Li<sub>4</sub>CsCl<sub>5</sub> (space group Amm2) by r2SCAN meta-GGA -> ε<sub>inf</sub> 2.48, lowest optical phonon frequency ω<sub>opt</sub>(Γ) 46 cm^-1, maximum zone-center phonon frequency with LO-TO splitting 443 cm^-1, mean polar phonon frequency 93 cm^-1
LiSr2NCl2 (space group P-3m1) by r2SCAN with independent particles and HSE06's gap -> ε<sub>∞</sub> (IPA) 3.78, Abbe number 15.1, difference in optical absorption threshold between polarizations 0.06 eV, theoretical maximum solar cell efficiency for a film 500 nm thick 2.6 %, α at λ = 589 nm 0.00 per μm
ZnGeCl4 (space group P21/c) by r2SCAN+D4 -> atomic volume 26 Å^3/atom
Zr<sub>2</sub>AlSiTe<sub>2</sub> (space group P-4m2) by r2SCAN+rVV10 -> calculated density 6.36 g cm⁻³, decomposition energy (negative if stable) 64 meV atom⁻¹, atomization energy per atom 5.08 eV per atom, DOS at E<sub>F</sub> 0.23 per eV per atom
joséite-B (Bi<sub>4</sub>Te<sub>2</sub>S) by r2SCAN+rVV10 -> Q<sub>LSP</sub> (−ε′/ε″) at 633 nm 0.00, reflectance at 633 nm 55 %
CdLa<sub>2</sub>S<sub>4</sub> (space group I-42d) by r2SCAN+rVV10 -> lowest optical phonon frequency ω<sub>opt</sub>(Γ) -22 cm^-1, maximum zone-center phonon frequency with LO-TO splitting 322 cm^-1
CuCsO (space group Imma) by r2SCAN+rVV10 -> atomic volume 30 Å^3/atom [experiment: CuCsO (Ama2): volume = 25.60 Å³/atom (diffraction)]
La2ThO4Se (space group P4/mmm), temperature: 300 by r2SCAN meta-GGA -> r2SCAN-BTE phonon thermal conductivity at 300 K, maximised over all directions 8.88 W/m·K, lowest principal lattice thermal conductivity at 300 K from the phonon Boltzmann equation with r2SCAN force constants 3.06 W/m·K, κ<sub>ph</sub> anisotropy ratio (max/min, 300 K, r2SCAN-BTE) 2.90, κ<sub>L</sub> (avg., isotopically pure, 300 K, r2SCAN-BTE) 7.01 W/m·K, mean phonon Γ/ω at 300 K (r2SCAN BTE) 1.9 %, thermal-conductivity-weighted median phonon mean free path at 300 K from r2SCAN BTE calculations 15.3 nm
Ga2SnSiS6 (space group P1) by DFT (PBEsol) -> maximum longitudinal piezoelectric stress coefficient e 1.24 C/m², maximum piezoelectric coupling k² of a plate's thickness-extension mode 31.8 %
beta-FeP<sub>4</sub> (space group C2/c) by r2SCAN meta-GGA -> ε(0) 22
TlKO (space group Cm) by r2SCAN meta-GGA -> calculated energy gap 2.1 eV
PtK<sub>2</sub>H<sub>6</sub> (space group Fm-3m) by r2SCAN+rVV10 -> calculated density 3.58 g cm⁻³, decomposition energy (negative if stable) -108 meV atom⁻¹, atomization energy per atom 2.92 eV per atom
KNa2Au3P2 (space group R-3m) by HSE06 hybrid DFT -> calculated smallest direct gap 1.08 eV
HfCaBr<sub>6</sub> (space group P-31m) by phonons at Γ and the response to a field (r2SCAN+D3) -> static relative permittivity supplied to AMSET 5.5, ħω_po 25 meV
Al<sub>4</sub>Ag (space group P6<sub>3</sub>/mmc) by r2SCAN+rVV10 -> formation energy 0.0 eV per atom
trigonal ordered Ba0.5Sr0.5In2P2 (space group #164) by r2SCAN with spin-orbit coupling -> VB-edge spin splitting Δ<sub>v</sub> from r2SCAN 0.000 meV, Rashba parameter at the VBM (r2SCAN) 0.00 eV Å, CBM spin splitting (r2SCAN) 0.000 meV, Rashba parameter at the conduction band minimum (r2SCAN) 0.00 eV Å, ΔE<sub>valley</sub> (VBM, r2SCAN) 0.000 meV
HfK<sub>2</sub>As<sub>6</sub>O<sub>12</sub> (space group P2<sub>1</sub>/c) by r2SCAN meta-GGA -> incompressibility 8 GPa, modulus of elasticity in shear 5 GPa, Young modulus 12 GPa
Ga<sub>2</sub>S<sub>3</sub> (space group C2/c) by r2SCAN+rVV10 -> ε(0) 9 [experiment: Ga2S3 (γ, F-43m): static permittivity = 7.5 (298 K, infrared reflectivity)]
BiPbPd<sub>3</sub> (space group P-6m2) by r2SCAN+rVV10 -> solar-weighted absorptance of a planar surface 35 %, Q<sub>LSP</sub> (−ε′/ε″) at 532 nm 0.42, reflectance at 532 nm 60 %, daylight transmittance at a film thickness of 10 nm 26 %, reflectance difference between polarizations at 532 nm 9 points, intermediate-to-maximum principal plasma frequency ratio 1
AlY<sub>3</sub>O (space group Pm-3m) by r2SCAN meta-GGA -> net spin moment 0.0 μB/atom
IrKS<sub>2</sub> (space group P6<sub>3</sub>/mmc), temperature: 300 by Boltzmann equation in PET-MAD, on a structure that the potential relaxed and DFT didn't -> Tr(κ<sub>L</sub>)/3 at 300 K (BTE, ML interatomic potential) 15.92 W/m·K, lattice thermal conductivity along the most conductive direction at 300 K from the Boltzmann transport equation with a machine-learned potential 22.23 W/m·K, smallest principal value of the MLIP-based BTE lattice thermal conductivity tensor at 300 K 3.29 W/m·K, κ<sub>L</sub>,max/κ<sub>L</sub>,min at 300 K (MLIP, BTE) 6.75, MLIP-BTE average κ<sub>lat</sub> at 300 K with no isotope scattering 16.19 W/m·K, avg. phonon linewidth/frequency (300 K, BTE, ML potential) 0.9 %
PaBaP<sub>2</sub> (space group R-3m) by DFT (PBEsol) -> atomic volume 26 Å^3/atom
LiSbS<sub>2</sub> (space group Fdd2) by rev-vdW-DF2 -> atomic volume 21 Å^3/atom
scheelite YLiF<sub>4</sub> by r2SCAN+rVV10 -> formation energy -4.1 eV per atom
Cu<sub>2</sub>Mg Laves phase by r2SCAN meta-GGA -> r2SCAN electron-phonon resistivity at 300 K in the lowest-resistivity direction 4.67 uOhm cm, r2SCAN electrical resistivity anisotropy ratio (max/min) 1, r2SCAN electron-phonon resistivity at 77 K in the Ziman approximation 0.71 uOhm cm, phonon-limited (1/ρ)(dρ/dT) at T = 300 K from r2SCAN 0.36 % per K, τ<sub>Drude</sub>(300 K) 17.5 fs, intraband plasma energy at the r2SCAN level 7.74 eV
InCsC<sub>2</sub>O<sub>6</sub> (space group R-3c), temperature: 300 by Boltzmann equation in PET-MAD, on a structure that the potential relaxed and DFT didn't -> Tr(κ<sub>L</sub>)/3 at 300 K (BTE, ML interatomic potential) 1.25 W/m·K, MLIP-BTE average κ<sub>lat</sub> at 300 K with no isotope scattering 1.26 W/m·K, avg. phonon linewidth/frequency (300 K, BTE, ML potential) 4.7 %, off-diagonal share of the lattice thermal conductivity at 300 K in an MLIP-based BTE calculation 22 %, Γ<sub>4ph</sub>/Γ<sub>total</sub> of heat-carrying modes (300 K, BTE, ML potential) 21 %, mean free path above which phonons carry half of the heat at 300 K (Boltzmann transport, machine-learned potential) 10.0 nm
CuAgBa<sub>3</sub>O<sub>5</sub> (space group C2/c) by r2SCAN meta-GGA -> atomic volume 17 Å^3/atom
GeS (space group P213) by r2SCAN+rVV10 -> net spin moment 0.0 μB/atom
MoO<sub>3</sub>·H<sub>2</sub>O (space group P2<sub>1</sub>) by r2SCAN+rVV10 -> calculated smallest direct gap 2.39 eV
RhLaGe (space group Pnma) by r2SCAN meta-GGA -> transport spin polarization (negative if minority spins dominate) 0.0 %
TlCs<sub>3</sub>F<sub>4</sub> (space group Pm-3m) by r2SCAN meta-GGA -> m<sub>e</sub>* 0.79 m₀
BiPtBa (space group P-6m2) by DFT (PBEsol) -> atomic volume 30 Å^3/atom